Calculated properties

crystal  space group  case  functional  remark  result  experimental value
SrAl2TiO6  P4/mmm  -  MACE-MPA-0 (machine-learned potential)  -  compression modulus 184 GPa  -
Fe2CoNi  Pmmm  +1% uniaxial strain along [010], other dimensions held  DFT-LDA  -  N(E) within ~0.2 eV of E_F 1.654 states/eV per atom; average electron speed at the Fermi level 1.976 10⁵ m/s; spin polarization ratio near the Fermi energy 35.96 %; max. atomic spin moment m_s 1.750 μ_B  -
palladium nickel germanide Pd5NiGe3  Amm2  [010] axis strained uniaxially by +2.4%  DFT (PBEsol)  -  largest Ge–ligand distance in the first coordination shell 2.775 angstrom; average lateral strain -1.082 %  -
rock salt InAs  -  [110] axis strained uniaxially by +1.6%  DFT-LDA  -  N(E) within ~0.2 eV of E_F 0.564 states/eV per atom; average electron speed at the Fermi level 8.431 10⁵ m/s  -
β-PbO  Pbcm  started as Pbcm  optB88-vdW  -  V/N 20 Å³ per atom  volume = 19.30 Å³/atom (diffraction)
intermetallic Ga3Al  I4/mmm  at 8 GPa  PET-MAD-S 1.6 (machine-learned potential)  -  V/N 15 Å³ per atom  -
BSbO4  P3121  -  HSEsol  -  theoretical band gap 4.0 eV  -
chromium hydride CrH2  Fm-3m  -  MACE-MPA-0 (machine-learned potential)  not the ground state  shear modulus (VRH average) 71.90 GPa; modulus of elasticity (Hill average) 175.4 GPa; C11 217.1 GPa; C12 47.72 GPa; C44 64.44 GPa; Voigt-Reuss-Hill Poisson ratio ν_VRH 0.220  -
yttrium scandium gallium nitride YSc2GaN4  Cm  -  DFT (PBE)  -  CBM effective mass 0.31 m0  -
C  R-3m  started as R-3m (form 1)  rev-vdW-DF2  -  lattice parameter a 2.465 angstrom; c lattice constant 20.55 angstrom; density 2.213 g/cm^3; mean distance to the closest neighbouring atom 1.423 angstrom; shortest C nearest-neighbor distance 1.423 angstrom  C (fcc): density = 3.515 g/cm³
TiO2  P3221  +1.5% biaxial strain in the (0001) plane, other dimensions held  GFN1-xTB (tight binding)  -  theoretical band gap 3.1 eV  TiO2 (TiO2(B)): band gap = 3.0 eV (n-type)
ZrSn2STe4Se  -  ultrathin sheet  revPBE  -  theoretical band gap 0.0 eV  -
intermetallic RhAg3Sn4  P2/m  -  DFT (PBE)  -  N(E) within ~0.2 eV of E_F 0.424 states/eV per atom  -
barium zirconium titanium oxide Ba2ZrTiO6  Fm-3m  at 5 GPa  DFT-LDA  -  V/N 13 Å³ per atom  -
lead lanthanum aluminum oxide PbLaAlO4  I4mm  -  r2SCAN meta-GGA  -  lowest ω_opt(Γ) (< 0 if imaginary) 55.17 cm^-1  -
IrNi3Si4  Pm  +1.5% biaxial strain in the (010) plane, other dimensions held  r2SCAN meta-GGA  -  N(E) within ~0.2 eV of E_F 0.259 states/eV per atom; strain-induced change in total energy 6.895 meV atom⁻¹; avg. in-plane stress (+ = tension) 5.750 GPa  -
magnesium zinc oxide MgZn3O4  P-4m2  [110] axis strained uniaxially by +1.5%  MACE-MPA-0 (machine-learned potential)  -  strain-induced change in total energy 0.574 meV atom⁻¹; σ_uniaxial (tensile > 0) 1.009 GPa  -
intermetallic TaAl  R-3m  -  TPSS  -  N(E) within ~0.2 eV of E_F 0.641 states/eV per atom; average electron speed at the Fermi level 4.711 10⁵ m/s  -
scandium tantalum oxide ScTaO4  Pnc2  -  HSE06 hybrid DFT  -  theoretical minimum direct band gap 5.188 eV  -
scandium gallium magnesium oxide ScGaMgO4  R3m  +3% biaxial strain parallel to (10-10)  DFT (PBE)  -  c lattice constant 26.09 angstrom; density 4.020 g/cm^3; mean distance to the closest neighbouring atom 2.002 angstrom; distance from oxygen to the closest atom in its first coordination shell 1.918 angstrom; largest O–ligand distance in the first coordination shell 2.213 angstrom; strain perpendicular to the (10-10) plane -2.698 %  -
Mo2S2SeTe  P3m1  -  GLLB-SC  -  theoretical band gap 0.8 eV  -
titanium niobium tantalum carbide Ti2NbTa2C5  R3m  -  DFT (PBEsol)  -  V/N 11 Å³ per atom  -
sodium niobium osmium oxide Na2NbOsO6  R-3  -  MACE-MPA-0 (machine-learned potential)  -  lowest ω_opt(Γ) (< 0 if imaginary) 50.74 cm^-1  -
WMoS2Se2  P-6m2  -  GFN1-xTB (tight binding)  doubtful: it relaxed to a cell whose proportions differ from the given one's by over 8%  CBM effective mass 0.83 m0  -
mercury zinc telluride Hg2ZnTe3  Imm2  [010] axis strained uniaxially by +1%  CHGNet 0.3.0 (machine-learned potential)  doubtful: it relaxed to a cell whose proportions differ from the given one's by over 8%  V/N 34 Å³ per atom  -
tungsten molybdenum selenide WMoSe4  -  ultrathin sheet, uniaxial strain of +2.4% in the sheet plane, transverse to the shortest primitive vector  Stillinger-Weber (force field)  -  strain-induced change in total energy 6.281 meV atom⁻¹; 2D uniaxial stress σ (positive in tension) 2.651 N/m  -
half-Heusler YNiBi  F-43m  -  HSE06 hybrid DFT  -  theoretical minimum direct band gap 1.463 eV  -
indium aluminum phosphide InAlP2  P3m1  +2% biaxial strain parallel to (11-20)  DFT (PBEsol)  -  lowest ω_opt(Γ) (< 0 if imaginary) 76.28 cm^-1  -
Na2WS4  Fd-3m  -  HSE06@PBE  -  theoretical minimum direct band gap 2.771 eV  -
hafnium zirconium oxide HfZrO4  P-4m2  -2% biaxial strain parallel to (001)  DFT (PBEsol)  -  static dielectric constant κ 36  Hf0.5Zr0.5O2 (ferroelectric orthorhombic, Pca21): static permittivity = 40 (film, 10 nm, C-V measurement)
HgZn2Sn3P6  P-4m2  -1.5% biaxial strain in the (001) plane  DFT (PBE)  doubtful: the gap is so narrow that the bands may be crossed or inverted  theoretical minimum direct band gap 0.033 eV  -
intermetallic MoRu  P4/mmm  -  MACE-MPA-0 (machine-learned potential)  -  lowest ω_opt(Γ) (< 0 if imaginary) 100.8 cm^-1  -